Within HSE, AlBP2 [P3m1, No. 156] is found to have a computed energy gap of 1.20 eV.

Within HSEsol, a sheet of CdI2 (under an in-plane biaxial strain of +2%) is found to have a computed energy gap of 3.51 eV.

RbI [Pm-3m, No. 221] (in the unit cell of CsI) was studied in HSE06@PBE, where its computed energy gap equals 4.01 eV. When unstrained RbI (rocksalt, Fm-3m) is measured, the band gap is 6.1 eV.

Within GGA-PBEsol, a sheet of C (under an in-plane biaxial strain of +2.4%) is found to have an E_strained − E_unstrained of 37.13 meV/atom and a mean normal membrane stress (tension positive) of 9.031 N/m.

rock-salt KBr was studied in DFT-LDA, where its electron band mass equals 0.37 mₑ. Measurements on it find an electron mass of 0.71 m_e (rock salt, polaron mass).

Within GGA-PBEsol, In4Te5O [Cm] is found to have a G_VRH of 10.55 GPa, an aggregate Young's modulus Y (VRH) of 26.71 GPa, a Voigt-Reuss-Hill Poisson ratio ν_VRH of 0.266, an aggregate compressional wave velocity V_P of 2.460 km s⁻¹ and a transverse sound velocity v_t of the polycrystalline aggregate of 1.388 km s⁻¹.

Within r2SCAN+rVV10, VReTe4 [P-6m2, No. 187] (pressure: 0.5 GPa) is found to have a net spin moment of 0.32 μB/atom.

Within GGA-PBE, Ca2TiSnO6 [Pmm2] is found to have a crystallographic density D_x of 4.382 g/cm^3, a mean nearest-neighbour distance of 2.026 angstrom, an a of 3.952 angstrom, a b-axis lattice constant of 7.864 angstrom, a c-axis lattice parameter of 4.180 angstrom and an average nearest-neighbor distance at the 12-coordinate Ca site of 2.857 angstrom.